First-principles data

Calculations on rhenium(VI) oxide in No. 182 (+1.5% (0001) biaxial strain) with MACE-MPA-0 (machine-learned potential) yield an average volume per atom of 12 Å3/atom. As measured, unstrained ReO3 (Pm-3m) has a volume of 13.02 Å³/atom (diffraction).
Calculations on Ni4Zn in No. 166 (ε_[0001] = -2.4%, uniaxial) with GGA-PBE yield an avg. transverse strain εT of 0.691 %.
With r²SCAN, we obtain for Cu3Si4O12 in Im-3 a heat of formation of -2.0 eV/atom.
Calculations on SrGa2HfO6 in R32 with r²SCAN yield a calculated lowest direct band-gap energy E_dir of 4.128 eV.
Calculations on W4S3Se5 in P3m1 (-1.5% biaxial strain in the (0001) plane) with PBE+D3(BJ) yield an out-of-plane strain normal to (0001) of 0.543 %.
With LDA, we obtain for ScGe2SbTe5 in No. 156 (-1% (0001) biaxial strain) an E_strained − E_unstrained of 1.601 meV per atom and a mean in-plane stress σ∥ (positive = tensile) of -0.922 GPa.
With PET-MAD-S 1.6 (machine-learned potential), we obtain for ZrSi5C3Ge3 in No. 156 (remark: without LO-TO splitting) a highest-frequency Γ mode without LO–TO splitting of 853 cm-1.
With GGA-PBE, we obtain for LiMn2N2F2 in No. 8 (+1% (001) biaxial strain) (remark: not the ground state) a first-shell N bond distance (max.) of 2.133 angstrom and an out-of-plane strain normal to (001) of -0.645 %.
Calculations on Fe6GaAs in No. 187 (in the ferromagnetic phase) with GGA-PBEsol (remark: doubtful: it includes the strain energy of another functional's geometry) yield a heat of formation of -0.1 eV/atom.
With GGA-PBEsol, we obtain for ZrO2 in Pnma an effective mass of electrons of 0.74 m_e.
Calculations on BaSrHf2O6 in No. 225 (+1% (111) biaxial strain, out-of-plane dimension fixed) with PET-MAD-S 1.6 (machine-learned potential) yield an E_strained − E_unstrained of 3.410 meV per atom and a mean in-plane stress σ∥ (positive = tensile) of 3.745 GPa.
Calculations on ordered In1.5Al0.5O3 in No. 146 (+1.6% (0001) biaxial strain) with GGA-PBE yield a calculated Eg of 1.8 eV.
With GGA-PBEsol, we obtain for an isolated sheet of aurous bromide a calculated Eg of 0.3 eV.
Calculations on Hf3NbO8 in I-42m (-0.5% uniaxial strain along [001]) with GGA-PBE yield an average volume per atom of 11 Å3/atom.
Calculations on hawleyite (cadmium(II) sulfide) (ε_[111] = +2%, uniaxial) with AM05 yield an average volume per atom of 26 Å3/atom. In experiments on unstrained CdS (F-43m), the volume is 24.81 Å³/atom (diffraction).
Calculations on Hg2Zn3SeTe4 in No. 44 (-1.5% (001) biaxial strain) with LDA yield a mean in-plane stress σ∥ (positive = tensile) of -0.911 GPa.
With PET-OMat-S (machine-learned potential), we obtain for Sb2S2Te in No. 139 (at 8 GPa) a frequency of the lowest Γ-point optical mode (negative values denote imaginary frequencies) of -32.00 cm-1.
With GGA-PBEsol, we obtain for La3FeAl2O9 in No. 123 an average DOS within approximately ±0.4 eV of the Fermi level of 0.184 states/eV per atom, a spin polarization near the Fermi level of -58.85 % and a largest on-site spin moment of 1.949 μ_B.
With PBE+D3(BJ), we obtain for SnMoTeO8 in No. 156 an average volume per atom of 16 Å3/atom.
Calculations on ordered Ge0.25Si0.75 in No. 156 (+2.4% (0001) biaxial strain, out-of-plane dimension fixed) with Tersoff (force field) yield a frequency of the lowest Γ-point optical mode (negative values denote imaginary frequencies) of 140.6 cm-1.
Calculations on NbW2MoSe8 in No. 25 (-2.25% (010) biaxial strain) with PBE+D3(BJ) yield a first-shell Mo bond distance (max.) of 2.526 angstrom and an out-of-plane strain normal to (010) of 0.911 %.
Calculations on CdHfSi2O7 in No. 5 with GGA-PBEsol yield a calculated lowest direct band-gap energy E_dir of 3.788 eV.
With GGA-PBEsol, we obtain for Nb2O5 in Pmmn a density ρ of 4.547 g/cc, a mean NN distance of 1.862 angstrom, a unit cell dimension a of 3.817 angstrom, a b-axis length of 12.90 angstrom, a lattice parameter c of 3.943 angstrom and an average of the 5 shortest interatomic distances from the Nb site of 1.962 angstrom. Experiment gives Nb2O5 (phase not stated) a density of 4.55 g/cm³.
With GGA-PBE, we obtain for ordered Zr0.75Hf0.25O2 in No. 38 (remark: doubtful) a directionally averaged hole effective mass (harmonic mean) of 1.203 m_e.